First-principles data

[HISS] ScAgF4 [P21/c], (010) slab, 12.9 Å thick film: IP = 8.4 eV
[hybrid DFT (HSE06)] Ga3PAs2 [Pm], neutral As vacancy (site 2 of 4), 24-atom cell, from the pure elements (remark: doubtful: it includes the strain energy of another functional's geometry): E_form = 3.5 eV
[r2SCAN+SOC] CdHg2ZnS4 [I-42m], (100) slab, 5.7 Å thick film (remark: doubtful: it includes the strain energy of another functional's geometry): specific surface energy = 0.7 J/m²
[hybrid DFT (HSE06)] CaAsSe3 [P1]: formation energy = -0.9 eV/atom
[hybrid DFT (HSE06)] Ca2LaAu2, (101) film, about 8 Å thick (on the ordered crystal's own axes), with Ba for the outermost Ca (remark: doubtful: this k-mesh is coarse for a metal): WF = 2.5 eV
[DFT (r2SCAN)] La2IrGe, (100) film, ca. 11 Å thick, in the ordered crystal's own setting: WF = 3.3 eV
[DFT (PBEsol)] SrPb4Se5 [Immm], (010) slab, 6.1 Å thick film: specific surface energy = 0.2 J/m²
[hybrid DFT (HSE06)] Cs2Ge3Te5 [C2/m], (010) slab, 4.3 Å thick film: IP = 4.6 eV
[vdW-DF-cx] CdHgZn6Se8 [P-42m] (remark: doubtful: it includes the strain energy of another functional's geometry): formation energy = -0.5 eV/atom
[HISS] nickel(II) selenite (NiSeO3) [Pnma], (100) slab, 8.8 Å thick film (remark: not the ground state): IP = 8.2 eV
[DFT (PBEsol)] PtCoCu2 [I-4m2]: mass per unit volume = 13.01 g/cm3, mean distance to the closest neighbouring atom = 2.575 angstrom, average distance d_avg from Cu to the 12 nearest atoms = 2.581 angstrom, average distance d_avg from Co to the 12 nearest atoms = 2.581 angstrom
[r2SCAN+SOC] Hf5TaRu6 [Immm]: electronic DOS in a window of about ±0.4 eV centered on the Fermi energy = 0.427 states/eV per atom
[DFT (PBEsol)] gallium monoselenide (GaSe), neutral antisite Se on the Ga sublattice in a sheet, supercell size: 36 atoms: total spin moment per cell = 1 μ_B, highest spin moment of any atom = 0.167 μ_B
[r2SCAN+SOC] MgCuSb [P63mc], (10-10) surface, 11.2 Å film: WF = 4.4 eV
[DFT (r2SCAN)] InBiO2 [R-3m], Cd at the In position, 1-in-7 replacement: unit-cell edge length a = 3.354 angstrom, c lattice constant = 20.62 angstrom, mean dopant–neighbour distance over the 6 closest atoms = 2.330 angstrom, relative change in mean atomic volume = -0.395 %
[DFT (r2SCAN)] Y4ScSe4 [I4/m], Lu at the Y position, 1-in-16 replacement: unit-cell edge length a = 8.818 angstrom, c lattice constant = 5.707 angstrom, mean dopant–neighbour distance over the 5 closest atoms = 2.803 angstrom, relative change in mean atomic volume = -0.419 %
[DFT (PBEsol)] Mg3AlSc2Cd2 [Immm] (remark: doubtful: the cell and its end members may not have kept one structure): excess enthalpy over a mechanical mixture of I4/mmm Mg2ScCd and I4/mmm Al2ScCd = -25.30 meV atom⁻¹
[DFT (PBEsol)] PtAuAg2 [Pmm2], neutral Ag vacancy (next to 6 Ag, 2 Au and 4 Pt), 32-atom cell: electronic DOS in a window of about ±0.4 eV centered on the Fermi energy = 0.418 states/eV per atom
[r2SCAN+SOC] Hf4Ta4Te3Se [I4mm]: electronic DOS in a window of about ±0.4 eV centered on the Fermi energy = 0.564 states/eV per atom
[mBEEF] Mg6IrBi2 [P31m], neutral vacancy on the Mg sublattice (8-fold site), supercell size: 27 atoms: electronic DOS in a window of about ±0.4 eV centered on the Fermi energy = 0.339 states/eV per atom
[TM] La4IrSe2S [P2/m], neutral Ir vacancy, 32-atom cell, from the pure elements (remark: doubtful: it includes the strain energy of another functional's geometry): E_form = 1.2 eV
[hybrid DFT (HSE06)] MgScIr4Ga2 [P4/mmm]: B_0 = 214 GPa
[MS0] WMo5Al2 [P-4m2], neutral Mo-on-Al antisite, 32-atom cell: electronic DOS in a window of about ±0.4 eV centered on the Fermi energy = 0.505 states/eV per atom
[vdW-DF2] Sc4IrCo2 [R-3m]: electronic DOS in a window of about ±0.4 eV centered on the Fermi energy = 0.655 states/eV per atom
[hybrid DFT (HSE06)] MgV2O4 [I41/amd], Ru at the vanadium position, 1-in-8 replacement: electronic DOS in a window of about ±0.4 eV centered on the Fermi energy = 0.001 states/eV per atom, total spin moment per cell = 1 μ_B, highest spin moment of any atom = 1.648 μ_B
[r2SCAN+SOC] Mg3La4Y [P4/mmm] (remark: doubtful: it includes the strain energy of another functional's geometry): formation energy = -0.1 eV/atom
[DFT (PBEsol)] anatase-type TaNO, (110) slab, 9.7 Å thick film: computed E_g (direct) = 2.019 eV; vs measured: bulk TaNO (C2/m): smallest direct gap = 2.59 eV (powder, optical)
[DFT (r2SCAN)] CaAu4P2 [P42/mnm] (remark: doubtful: the cell's symmetry or starting geometry may have kept it from a lower structure): formation energy = -0.3 eV/atom
[DFT (LDA)] SnZrO3 [R-3], sheet, thickness 1 layer: computed E_g = 3.0 eV
[hybrid DFT (HSE06)] SrPd2Ga [R-3m], neutral vacancy on the Ga sublattice (site 1 of 2), supercell size: 48 atoms: electronic DOS in a window of about ±0.4 eV centered on the Fermi energy = 0.341 states/eV per atom
[r2SCAN+D4] CsBiSTe [R3m]: formation energy = -0.8 eV/atom
[DFT (PBEsol)] Al4Zr2C5 [R-3m], P at the C position (next to 5 Al), 5% P-doped: electronic DOS in a window of about ±0.4 eV centered on the Fermi energy = 0.143 states/eV per atom